We ran WC on NbCu7 (Fm-3m) and found that its net magnetic moment μ is 0.1 μB/atom.
We ran DFT-r2SCAN on Nb2FeCo2 (Immm) and found that its net magnetic moment μ is 0.6 μB/atom.
We ran DFT-PBEsol on Ti5Co4Ag (P4/mmm) and found that its net magnetic moment μ is 0.3 μB/atom.
When CrMnPt4Al2 (P4/mmm) (constrained to the CrMnRh4Al2 lattice) is calculated with DFT-PBEsol, the net magnetic moment μ is 0.9 μB/atom.
When LaCeMn2Al6 (Fm-3m) is calculated with WC, the net magnetic moment μ is 0.0 μB/atom.
When Pd9Ni2Au (P4/mmm) (at 9 GPa) is calculated with DFT (LDA), the net magnetic moment μ is 0.2 μB/atom.
We ran DFT-r2SCAN on CoRhPtNi (Pmmm) and found that its net magnetic moment μ is 1.1 μB/atom.
As measured, unstrained Ni (Fm-3m) has a saturation moment per atom of 0.6 μB (bulk value). When nickel (Fm-3m) (uniaxial strain ∥ [111]: +1.5%, transverse dimensions constant) is calculated with DFT-r2SCAN, the net magnetic moment μ is 0.7 μB/atom.
When GdCuF6 (R-3m) is calculated with DFT-r2SCAN, the net magnetic moment μ is 1.1 μB/atom.
When V2Al5Fe (P-4m2) is calculated with DFT-PBEsol (remark: not the ground state), the net magnetic moment μ is 0.3 μB/atom.
As measured, BiFeO3 (perovskite) has a saturation moment per atom of 0.01 μB (in a saturating field, 5 K, weak ferromagnetism of canted antiferromagnet, epitaxial film, SQUID magnetometry). When rhombohedral BiFeO3 (R3c) (+5.4% shear strain between [0001] and [11-20]) is calculated with DFT-r2SCAN, the net magnetic moment μ is 0.0 μB/atom.
When La2Ni3MnSi4 (P-4m2) (on the lattice of La2Ni3MnGe4) is calculated with DFT-PBEsol, the net magnetic moment μ is 0.2 μB/atom.
When CrPtGa (P3m1) is calculated with DFT-r2SCAN, the net magnetic moment μ is 1.3 μB/atom.
When Ru5Co2 (C2/m) (spin spiral, turn angle 120°) is calculated with AM05, the net magnetic moment μ is 0.0 μB/atom.
We ran SCAN+rVV10 on ordered Hf0.5Zr0.5Fe2 (P-3m1) (constrained to the HfTiFe4 lattice) and found that its net magnetic moment μ is 1.2 μB/atom.
We ran DFT-HSE06 on Ba2CuFeO3S (P4/nmm) (on the lattice of Sr2CuFeO3S) and found that its net magnetic moment μ is 0.6 μB/atom.
When cobalt(III) oxyfluoride (P41212) (↑↑↓↓) is calculated with mTASK, the net magnetic moment μ is 0.0 μB/atom.
We ran r2SCAN+rVV10 on NiSeO3 (Pnma) (-4.5% biaxial strain in the (001) plane, other dimensions held) (remark: not the ground state) and found that its net magnetic moment μ is 0.4 μB/atom.
We ran HSEsol on FeCuSn (Cmcm) and found that its net magnetic moment μ is 0.0 μB/atom.
We ran DFT-HSE06 on RuNiCoGa (F-43m) and found that its net magnetic moment μ is 0.7 μB/atom.
When LaNiO2 (P4/mmm) (under 10 GPa pressure) is calculated with DFT-PBEsol, the net magnetic moment μ is 0.0 μB/atom.
When CuGeF4 (C2/c) (at 9 GPa) is calculated with DFT-PBEsol, the net magnetic moment μ is 0.1 μB/atom.
Experiment gives Fe0.6Ni0.4 (alloy, Fm-3m) a saturation moment per atom of 1.673 μB (5 K, SQUID magnetometry). When Fe3Ni2 (P4/mmm) is calculated with DFT-r2SCAN, the net magnetic moment μ is 2.0 μB/atom.
When Fe3Ni5 (R-3m) (under biaxial strain of +1.6% in the (0001) plane, other dimensions fixed) is calculated with DFT-r2SCAN, the net magnetic moment μ is 1.5 μB/atom.
When Ba2ScFeO6 (P4/mmm) (uud state) is calculated with BEEF-vdW, the net magnetic moment μ is 0.1 μB/atom.
As measured, PtCo (P4/mmm) has a net moment of 1.2 μB/atom. We ran DFT-HSE06 on fct PtCo (remark: not the ground state) and found that its net magnetic moment μ is 0.0 μB/atom.
Measurements on MnGe (B20, P213) find a saturation moment per atom of 0.95 μB (in a saturating field, 5 K, approximate; field-induced technical saturation above about 13 T, helimagnet, magnetization curves). When MnGe (Pm-3m) is calculated with DFT-r2SCAN, the net magnetic moment μ is 2.0 μB/atom.
Experiment gives unstrained Mn2CoGe (F-43m) a saturation moment per atom of 0.7475 μB (polycrystal, 5 K, SQUID). When inverse Heusler Mn2CoGe (uniaxial [110] strain of +3.6%) is calculated with DFT-PBEsol (remark: doubtful), the net magnetic moment μ is 0.8 μB/atom.
We ran DFT-r2SCAN on Y2MnZrS6 (R3) (+0.8% (10-10) biaxial strain) and found that its net magnetic moment μ is 0.5 μB/atom.
When CoPtAg2Al4 (P4mm) is calculated with vdW-DF-cx, the net magnetic moment μ is 0.1 μB/atom.
We ran DFT-PBEsol on CsCl-type TiAu (under 7.5 GPa pressure) (remark: doubtful) and found that its net magnetic moment μ is 0.2 μB/atom.
When TiMn2S6 (C2/m) is calculated with rev-vdW-DF2+SOC, the net magnetic moment μ is 0.6 μB/atom.